Calculated properties

compound, symmetry, system, lab value, functional, result
C12H18Cd2Cl4N6Se2, P-1, -, -, HSE06+D3(BJ), "computed direct gap Eg,dir 3.666 eV; Voigt–Reuss–Hill shear modulus 4.93 GPa; Young's modulus (Voigt–Reuss–Hill average) 13.14 GPa; Poisson's ratio (Voigt–Reuss–Hill average) 0.334"
cristobalite-type GeO2, P4_12_12, +1% uniaxial strain along [100], "unstrained GeO2 (rutile, P42/mnm): band gap = 4.6 eV", DD-RSH-CAM, "computed direct gap Eg,dir 8.268 eV"
BaMgAg2As2O8, P-3, -, -, HSE06 hybrid DFT, "computed direct gap Eg,dir 4.051 eV"
TiSnS4, I-4, -, -, B3PW91, "computed direct gap Eg,dir 2.596 eV"
InVO4, Cmcm, -, -, AM05, "computed direct gap Eg,dir 3.243 eV"
InGa6P4Sb3, Cm, "+1.5% uniaxial strain along [010], other dimensions held", -, HSE06 hybrid DFT, "computed direct gap Eg,dir 0.754 eV; median optical transition energy E_med 4.210 eV"
MgCd3Zn2S6, P3m1, -2% biaxial strain in the (11-20) plane, -, revM06, "computed direct gap Eg,dir 3.964 eV"
Mg3ZnPb2S4Se2, P1, +1.5% biaxial strain in the (001) plane, -, DFT (PBEsol), "computed direct gap Eg,dir 2.030 eV"
CaPb3Ge2O8, C2, "+1% uniaxial strain along [010], other dimensions held", -, N12, "computed direct gap Eg,dir 3.114 eV"
wurtzite GaP, -, +1.5% shear strain between [1-100] and [0001], "GaP (P63mc): band gap = 2.19 eV (nanostructure, film, 10 K, photoluminescence excitation)", B1WC, "computed direct gap Eg,dir 2.189 eV"
TlNaBi2Ti4O12, Amm2, -, -, HSE06 hybrid DFT, "computed direct gap Eg,dir 3.180 eV"
Sn2PtS3Se3, P3m1, at 1.5 GPa, -, HSE06+D3, "computed direct gap Eg,dir 1.973 eV"